LiBaBO3 (space group P21/c, No. 14) | r2SCAN meta-GGA | total magnetic moment per atom 0.00 μB/atom
CuCd2GaTe4 (space group I-42m, No. 121) | r2SCAN meta-GGA | total magnetic moment per atom 0.00 μB/atom
Be2Si2As3P (space group C2, No. 5) | a fit to the RPA's screening (on r²SCAN's bands) | range-separation parameter μ 1.25 Å⁻¹
Ca2Mg5Si8O22F2 (space group C2/m) | r2SCAN meta-GGA | G-modulus 60 GPa | E-modulus 147 GPa
orthorhombic SiSe2 (space group Ibam, No. 72) | rev-vdW-DF2 | heat of formation -0.37 eV/atom; vs experimental value: formation enthalpy -180 kJ/mol (298 K, thermochemical tables)
CuV5O12 (space group C2, No. 5) | r²SCAN+U | G-modulus 33 GPa | E-modulus 86 GPa
ZnMnO3 (space group R-3) | HSE06 hybrid DFT | maximum on-site magnetic moment 2.62 μB | net magnetization 0.72 T
Ti2TaSn (space group Fm-3m, No. 225) | r2SCAN meta-GGA | cell volume per atom 17.8 Å^3/atom
Y3RuO6 (space group R-3, No. 148), (21-31) face | r2SCAN meta-GGA | specific surface energy 1.24 J/m2
FeB2 (space group Pnma, No. 62) | HSEsol | heat of formation 0.03 eV/atom
MgNi4As2 (space group P42/mnm, No. 136), (301) face, no spin | r2SCAN meta-GGA | specific surface energy 1.22 J/m2
Cu2MgIn2S5 (space group C2221) | r2SCAN meta-GGA | total magnetic moment per atom 0.00 μB/atom
Dy2FeCo3 (space group R-3m, No. 166) | r2SCAN meta-GGA | cell volume per atom 15.5 Å^3/atom
Li4Ca2MgSi2N6 (space group C2/m, No. 12) | derived from diffusion Monte Carlo on cohesion (with LDA's fixed nodes) and from the RPA on formation and cohesion (on r²SCAN's orbitals) | RPA underestimate of E_coh 0.18 eV/atom
TmMn4Si2 (space group P42/mnm, No. 136) | r2SCAN meta-GGA | heat of formation -0.48 eV/atom
Ag3P11 (space group Cm, No. 8) | r2SCAN meta-GGA | cell volume per atom 20.5 Å^3/atom; vs experimental value: volume 20.31 Å³/atom (diffraction)
InMo3Te3 (space group P63/m, No. 176) | r²SCAN+rVV10 | heat of formation -0.28 eV/atom
GaAl2P3 (space group Cc, No. 9) | HSE06 hybrid DFT | theoretical Eg (direct) 2.63 eV | bandgap calculated with spin–orbit coupling (SOC) 2.26 eV
BiGeTe3 (space group P-31m, No. 162) | r²SCAN+rVV10 | cell volume per atom 34.0 Å^3/atom
Sc4Ir3 (space group R-3, No. 148), (02-21) face | r2SCAN meta-GGA | workfunction 3.20 eV
RbSrBO3 (space group P63/mmc, No. 194) | r2SCAN meta-GGA | cell volume per atom 15.7 Å^3/atom
corundum-type V2O3 (space group R-3c) | r2SCAN meta-GGA (remark: the magnetic order is undecided) | total magnetic moment per atom 0.00 μB/atom
W4MoO12 (space group I4/mmm, No. 139) | r2SCAN meta-GGA | heat of formation -2.08 eV/atom
Ba2MgB6O12 (space group R-3) | r2SCAN meta-GGA | G-modulus 35 GPa | E-modulus 89 GPa